Calculated properties

Q: What does HSE06+D3 give for Ca(OH)2 (P-3m1) (remark: without LO-TO splitting)?
A: The highest optical phonon frequency at Γ is 3873 cm^-1.
As measured, Ca(OH)2 (P-3m1) has a highest zone-centre phonon of 3637 cm⁻¹ (portlandite, powder, FTIR).

Q: What does BLYP give for zircon-type LuVO4 (I41/amd) (remark: without LO-TO splitting)?
A: The highest optical phonon frequency at Γ is 864 cm^-1.
As measured, it has a highest zone-centre phonon of 900 cm⁻¹ (single crystal, polarized micro-Raman spectroscopy).

Task: estimate the DFT (PBE) result for 1T-VSe₂ (P-3m1) (remark: without LO-TO splitting).
Answer: highest optical phonon frequency at Γ 341 cm^-1

Task: estimate the B3LYP result for rock salt MgS (remark: without LO-TO splitting).
Answer: highest optical phonon frequency at Γ 202 cm^-1
Experiment gives it a highest zone-centre phonon of 240 cm⁻¹ (infrared spectroscopy).